Calculated properties

formula & space group & case & theory & remark & result & measured \\
\hline
CdSnO3 & Pnma & Ta substituting for Sn, 12.5% Ta & rev-vdW-DF2 & - & theoretical widest gap near the Fermi level 1.155 eV; theoretical gap between filled and empty levels 0.000 eV & undoped CdSnO3 (Pnma): band gap = 3.0 eV (powder) \\
Ti3CoS6 & R-3, rhombohedral & neutral Ti vacancy (V(Ti)) (site 1 of 2), periodic cell with 30 atoms & HSE06 & doubtful & spin polarisation near the Fermi level 34.75 %; net spin moment of the cell 3.818 μB & - \\
BaAu4Bi & F-43m, cubic & - & MACE-MPA-0 (machine-learned potential) & - & shear modulus (Hill average) 13.47 GPa; Young's modulus (Hill average) 37.98 GPa; elastic constant C11 88.08 GPa; elastic constant C12 60.70 GPa; elastic constant C44 13.33 GPa; Poisson's ratio (Hill average) 0.409 & - \\
Sc4TiSb5 & I4/mmm & - & r²SCAN & - & lattice constant a 4.115 Å; lattice constant c 29.09 Å; density 5.639 g/cm³; mean distance to the nearest neighbour 2.877 Å; shortest distance between two atoms 2.816 Å & - \\
Ga7P3As2Sb2 & Cm, monoclinic & neutral P vacancy (V(P)) (site 3 of 3), 42-atom supercell, referenced to the pure elements & optPBE-vdW & doubtful: it includes the strain energy of another functional's geometry & formation energy 2.64 eV & - \\
AgAl7 & Fm-3m, cubic & - & MS-B86bl & - & density of states within about 0.4 eV of the Fermi level 0.345 states/eV per atom & - \\
Sr5Ag2In & Fmmm, orthorhombic & La atom occupying a Sr lattice site (La(Sr)) (9-fold site), site fraction 1/20 & r²SCAN & - & lattice constant a 12.12 Å; lattice constant b 12.12 Å; lattice constant c 15.89 Å; mean distance from the doped site to its 9 nearest neighbours 3.627 Å; change in volume per atom -0.684 % & - \\
GaS2 & P-1, triclinic & sheet, 3 layers thick & HISS & - & theoretical smallest direct gap 2.658 eV; hole mass (harmonic mean over directions) 2.413 m_e & - \\
FePt2 & I4/mmm, tetragonal & - & r²SCAN & - & density of states within about 0.2 eV of the Fermi level 0.595 states/eV per atom; mean Fermi velocity 5.896 10⁵ m/s; spin polarisation near the Fermi level -44.92 %; largest spin moment on one atom 3.361 μB; orbital moment of the most magnetic element 0.043 μB & - \\
LiCdInSe3 & Cm, monoclinic & - & PBEsol & - & hole mass (harmonic mean over directions) 0.364 m_e; shear modulus (Hill average) 13.55 GPa; Young's modulus (Hill average) 36.23 GPa; Poisson's ratio (Hill average) 0.337; longitudinal speed of sound in a polycrystal 3.349 km/s & - \\
YCuZn & P31m, trigonal & Cd atom occupying a Zn lattice site (Cd(Zn)), site fraction 1/9 & r²SCAN & - & density of states within about 0.4 eV of the Fermi level 0.658 states/eV per atom & - \\
AgAlS2 (silver thioaluminate) & Pna21, orthorhombic & (100) facet, 9.9 Å thick film & optB88-vdW & - & electron affinity 4.18 eV & - \\
MgZn2N2(11-20) & P-3m1, trigonal & 9.9 Å thick film & TM & - & theoretical smallest direct gap 0.430 eV & - \\
LaY2RhPd2Sn3(010) & Amm2, orthorhombic & 12.9 Å thick film & HSE06 & - & density of states within about 0.2 eV of the Fermi level 0.305 states/eV per atom & - \\
cubic antiperovskite Ba3SnO & - & P atom occupying an O lattice site (P(O)), site fraction 1/8 & HSE06 & - & theoretical gap between filled and empty levels 0.000 eV & - \\
HfSn3S6Se2 & P3m1, trigonal & neutral S antisite on the Sn site (S(Sn)) (site 3 of 3), 36-atom supercell, referenced to the pure elements & PET-OMat-S+D3(BJ) (machine-learned potential) & - & formation energy 2.89 eV & - \\
BaAuSbTe3 & P21/m & (010) surface, 6.7 Å film & PBEsol & - & ionization energy 4.25 eV & - \\
ScBiO3 & P-1, triclinic & neutral O vacancy (V(O)) (next to 1 Bi and 1 Sc), 30-atom supercell, referenced to the pure elements & PBEsol & - & formation energy 3.58 eV & - \\
Fe2Pt2Ni5 & C2/m, monoclinic & - & MACE-MPA-0 (machine-learned potential) & - & formation energy -0.07 eV/atom & - \\
Ta2NbNi3Al6 & Cm & neutral Al vacancy (site 1 of 6), 36-atom cell & r2SCAN+SOC & - & density of states within about 0.4 eV of the Fermi level 0.629 states/eV per atom & - \\
TiVSn2S8 & C2/m, monoclinic & neutral vanadium self-interstitial, periodic cell with 24 atoms & r²SCAN & - & largest shift of a host atom 0.178 Å & - \\
Ir3Co4(11-20) & R-3m, rhombohedral & 5.2 Å thick film & r²SCAN & - & mean distance to the nearest neighbour 2.391 Å; distance between the film's outermost nuclei 3.764 Å; shortest distance between two atoms 2.316 Å & - \\
RbCd4P2As & R-3m, rhombohedral & Se atom occupying a P lattice site (Se(P)), doped with 25% selenium & PBEsol & - & theoretical gap between filled and empty levels 0.000 eV & - \\
BeZn3S2Se2(11-20) & R3m, rhombohedral & 3.8 Å thick film & r²SCAN & - & surface energy 0.37 J/m2 & - \\